{"formula": "Ni5Pt4Fe2Mn2", "sg": "Cm, #8", "xc": "GGA-PBEsol", "volume [Å³ per atom]": 12.5}
{"formula": "Sn4GeS4Se6", "sg": "P3m1, #156", "xc": "HSE06+D3", "volume [Å³ per atom]": 24.6}
{"formula": "VTa7", "sg": "Pmmm, #47", "xc": "GGA-PBEsol", "volume [Å³ per atom]": 17.2}
{"formula": "InTi3N", "sg": "Pm-3m, #221", "case": "ε_[001] = -0.8%, uniaxial", "xc": "WC", "volume [Å³ per atom]": 14.4}
{"formula": "TlCuTe2", "sg": "P-4m2, #115", "xc": "r²SCAN", "volume [Å³ per atom]": 31.5}
{"formula": "InGaZnO4 (IGZO)", "sg": "R3m, #160", "xc": "r2SCAN+D3(BJ)", "volume [Å³ per atom]": 11.6}
{"formula": "CH3F2NOS", "sg": "P-1", "case": "at 1 GPa", "xc": "PET-OMAD-S+D3(BJ) (machine-learned potential)", "volume [Å³ per atom]": 10.3}
{"formula": "InAuCo", "sg": "Imma, #74", "xc": "PET-OMat-S (machine-learned potential)", "volume [Å³ per atom]": 18.8}
{"formula": "Al2CuCo", "sg": "I4/mmm, #139", "case": "ε_[110] = +2%, uniaxial", "xc": "EAM (force field)", "volume [Å³ per atom]": 13.4}
{"formula": "FeSi2 (iron disilicide)", "sg": "Cmce, #64", "xc": "HSE", "volume [Å³ per atom]": 12.0, "experiment": "volume = 12.54 Å³/atom (diffraction)"}
{"formula": "CoMoNb", "sg": "Cm, #8", "case": "at p = 2.5 GPa", "xc": "r2SCAN+rVV10", "volume [Å³ per atom]": 14.4}
{"formula": "2H-NbS2", "sg": "P63/mmc", "xc": "GFN1-xTB (tight binding)", "remark": "doubtful: it relaxed to a cell whose proportions differ from the given one's by over 8%", "volume [Å³ per atom]": 15.6}
{"formula": "Na2BrI", "sg": "Imma, #74", "xc": "r²SCAN", "volume [Å³ per atom]": 30.2}
{"formula": "CdHg5Te6", "sg": "P3m1", "xc": "GGA-PBEsol", "volume [Å³ per atom]": 34.6}
{"formula": "Al3CoNb2", "sg": "Cmmm, #65", "xc": "r²SCAN", "remark": "doubtful", "volume [Å³ per atom]": 15.3}
{"formula": "ZnHgSSe", "sg": "P6_3mc, #186", "xc": "GGA-PBEsol", "volume [Å³ per atom]": 23.9}
{"formula": "CuCa2", "sg": "Pnma, #62", "xc": "r²SCAN", "volume [Å³ per atom]": 28.9}
{"formula": "RuO4", "sg": "C2/c", "case": "at 6 GPa", "xc": "HSE06+D3", "volume [Å³ per atom]": 12.6}
{"formula": "NaCl-type mercury selenide", "xc": "OFR2", "volume [Å³ per atom]": 23.1, "experiment": "HgSe (F-43m): volume = 28.07 Å³/atom (diffraction)"}
{"formula": "TiB (titanium monoboride)", "sg": "Pnma, #62", "xc": "PET-MAD-S 1.6 (machine-learned potential)", "volume [Å³ per atom]": 10.6, "experiment": "volume = 10.67 Å³/atom (diffraction)"}
{"formula": "Ba2Au4InSi3", "sg": "P-4m2", "xc": "HISS", "volume [Å³ per atom]": 22.2}
{"formula": "Al5LiIr6", "sg": "Cmmm, #65", "xc": "PET-OMat-S (machine-learned potential)", "volume [Å³ per atom]": 13.4}
{"formula": "SnZrMo2S8", "sg": "P2/m, #10", "xc": "rev-vdW-DF2", "volume [Å³ per atom]": 20.2}
{"formula": "AlMgCuSe3", "sg": "Cm, #8", "xc": "r²SCAN", "volume [Å³ per atom]": 23.1}